Computed values

K2InI5 (C2) / GGA-PBEsol / energy of formation -1.16 eV per atom
CsTl2InCl6 (R3) / optB88-vdW / hole mass (harmonic mean over directions) 3.142 m_e
InBPSb (Pmm2) / r²SCAN / density of states within about 0.2 eV of the Fermi level 0.203 states/eV per atom
InGaZnO4 (indium gallium zinc oxide) (R3m) / mBJ / theoretical band gap 2.88 eV [experimental value: InGaZnO4 (R-3m): band gap 3.27 eV (powder, optical gap)]
CaZn4Se4Te (Imm2) / GW (G₀W₀@HSE06) / theoretical smallest direct gap 2.476 eV
Ni2Sn (Fd-3m) / SevenNet-l3i5 (machine-learned potential) (remark: without LO-TO splitting) / top optical phonon 336 cm⁻¹
Ta2GeP (Pc) / HSE / energy of formation -0.57 eV per atom
GaAl3PNAs2 (Cm) / SCAN+rVV10 / energy of mixing from GaAl3N2As2 and GaAl3P2As2 in the Cmm2 structure 26.80 meV/atom
NbAgCu4 (F-43m) / PET-OMAD-S (machine-learned potential) / volume 13.1 Å³ per atom
TaNb3AsBi3 (Pmm2) / r²SCAN / volume 21.7 Å³ per atom
WNbCSn (P-3m1) / r2SCAN+SOC / density of states within about 0.2 eV of the Fermi level 0.545 states/eV per atom
ordered In2Se2.5S0.5 (Cm) / rVV10 (remark: doubtful: the gap is so narrow that the bands may be inverted) / mean electron mass 0.08 electron masses